DFT results

- YLuN2 (space group P-3m1), pressure: 12 GPa: DFT-r2SCAN relative volume change -5.841 %
- Ta3VS6Se2 (space group P3m1): rVV10 DOS within ~0.4 eV of E_F 0.593 states/eV per atom, largest local magnetic moment (spin contribution) 0.903 μB
- Cs2Mg2Zn6As3P3 (space group Fmm2), Fmm2 order with 47% unlike pairs: PET-OMat-S (machine-learned potential) volume 24.0 Å³/atom
- SrNiPb3 (space group I4mm), at the lattice parameters of SrNiGe3: r2SCAN-L DOS within ~0.2 eV of E_F 0.236 states/eV per atom
- CdBiAsO5 (space group P-1), biaxially strained by -1.5% in the (001) plane: DFT-HSE06 calculated E_g^dir 4.622 eV
- K5BiO5 (space group C2/m): AM05 (remark: doubtful) directional harmonic mean hole mass ⟨1/m_h*⟩⁻¹ 6.189 m_e
- SrNbPS2 (space group P4/mmm): SevenNet-l3i5 (machine-learned potential) (remark: without LO-TO splitting) highest Γ-point phonon frequency 375 cm^-1
- Na5CuO2Te (space group P4/mmm): DFT-HSE06 volume 20.8 Å³/atom
- chalcopyrite AgInS2 (space group I-42d): DFT-HSE06 lattice parameter a 5.913 angstrom, length of lattice vector c 11.35 angstrom, mass density 4.799 g cm⁻³, average distance from each atom to its closest neighbor 2.502 angstrom, smallest first-neighbour distance of sulfur 2.475 angstrom, largest S–ligand distance in the first coordination shell 2.580 angstrom; vs measured: a = 5.828, c = 11.19 Å (chalcopyrite, L.T., 298 K), density = 4.97 g/cm³ (chalcopyrite)
- PdNiAuIn (space group Pmmm): PET-OMat-S (machine-learned potential) Voigt–Reuss–Hill shear modulus 49.93 GPa, isotropic Young's modulus in the Voigt–Reuss–Hill (VRH) scheme 133.8 GPa, Poisson's ratio (Voigt–Reuss–Hill average) 0.340, polycrystalline longitudinal elastic wave velocity v_l 4.080 km s⁻¹, transverse sound velocity v_t of the polycrystalline aggregate 2.010 km s⁻¹, Debye temperature from elastic constants 266.6 K
- Ni2Ag2In5Bi (space group P3m1): DFT-PBEsol volume 20.6 Å³/atom
- NaLaSi2O6 (space group P4/mmm): DFT-PBEsol (remark: doubtful) directional harmonic mean hole mass ⟨1/m_h*⟩⁻¹ 1.286 m_e
- HfSi2O6 (space group C222), pressure: 5 GPa: DFT-r2SCAN calculated E_g^dir 5.818 eV
- Li2Ti3NbO8 (space group P4332): PET-OMat-S (machine-learned potential) Voigt–Reuss–Hill shear modulus 41.06 GPa, isotropic Young's modulus in the Voigt–Reuss–Hill (VRH) scheme 110.0 GPa, elastic tensor component C11 150.8 GPa, elastic tensor component C12 96.38 GPa, elastic tensor component C44 54.13 GPa, Poisson's ratio (Voigt–Reuss–Hill average) 0.340
- SrPd2Pb2 (space group P4/nmm): HISS volume 25.0 Å³/atom
- BaSiOSe2 (space group P212121): DFT-r2SCAN transverse sound velocity v_t of the polycrystalline aggregate 1.964 km s⁻¹, Debye temperature from elastic constants 220.8 K
- SrPbHf2O6 (space group Imm2), +0.75% biaxial strain in the (100) plane: DFT-PBEsol volume 13.7 Å³/atom
- MnP-type IrSi (space group Pnma): LAK DOS within ~0.2 eV of E_F 0.393 states/eV per atom
- α-Sn (space group Fd-3m), +4.5% [001]/[110] shear strain: SCAN DOS within ~0.2 eV of E_F 0.084 states/eV per atom, strain-induced change in total energy 5.243 meV/atom, shear stress τ 1.168 GPa
- Cs2InH5 (space group P4/mmm): DFT (LDA) elastic tensor component C13 13.29 GPa, elastic tensor component C33 57.92 GPa, elastic tensor component C44 20.27 GPa, Poisson's ratio (Voigt–Reuss–Hill average) 0.211, polycrystalline longitudinal elastic wave velocity v_l 3.132 km s⁻¹, transverse sound velocity v_t of the polycrystalline aggregate 1.897 km s⁻¹
- Ga3Al3As2Sb4 (space group P3m1), (10-10) in-plane biaxial strain of -2.4%, no out-of-plane cell relaxation: PET-OMat-S+D3(BJ) (machine-learned potential) strain-induced change in total energy 13.81 meV/atom, average in-plane normal stress (+ tensile, − compressive) -3.567 GPa
- MgSc2ZrO6 (space group R3): DFT-PBEsol softest optical mode frequency at q = 0 (negative if unstable) 192.8 cm^-1, average high-frequency dielectric constant 4.515, static refractive index n(0) averaged over directions 2.125, n_e − n_o -0.074
- V2S3 (space group R-3c): v2-sregTM DOS within ~0.2 eV of E_F 0.540 states/eV per atom
- Mg4Pd3Au (space group R-3m): optB88-vdW DOS within ~0.2 eV of E_F 0.338 states/eV per atom
- Pd6CuIn2 (space group C2/m): DFT-r2SCAN volume 15.7 Å³/atom
- MoSbF6 (space group R-3): DFT-r2SCAN calculated band gap E_g 2.26 eV
- CaIrO3-type Al2O3, pressure: 4.5 GPa: DFT-r2SCAN directional harmonic mean hole mass ⟨1/m_h*⟩⁻¹ 1.063 m_e
- Gd2HgPtAl8Ge4 (space group C2/m): DFT-HSE06 calculated band gap E_g 0.00 eV
- MoMnAs (space group P-43m), under uniaxial strain of +0.75% in the [110] direction: SG4 DOS within ~0.4 eV of E_F 0.472 states/eV per atom, strain-induced change in total energy 0.501 meV/atom, uniaxial normal stress (compression negative) 1.465 GPa
- zircon-type ScVO4, under uniaxial strain of -1.2% in the [001] direction: PET-MAD-S 1.6 (machine-learned potential) volume 11.7 Å³/atom; vs measured: unstrained ScVO4 (I41/amd): volume = 11.79 Å³/atom (296 K, diffraction)
- Sr6Ca6SnSi5 (space group P-6), biaxially strained by -1.5% in the (0001) plane: DFT-r2SCAN lattice parameter a 8.027 angstrom, length of lattice vector c 9.849 angstrom, mass density 3.098 g cm⁻³, average distance from each atom to its closest neighbor 3.152 angstrom, smallest first-neighbour distance of tin 3.152 angstrom, largest Sn–ligand distance in the first coordination shell 3.480 angstrom
- Cs2InCrCl6 (space group Fm-3m): DFT-r2SCAN (remark: not the ground state) magnetization M 0.30 μB per atom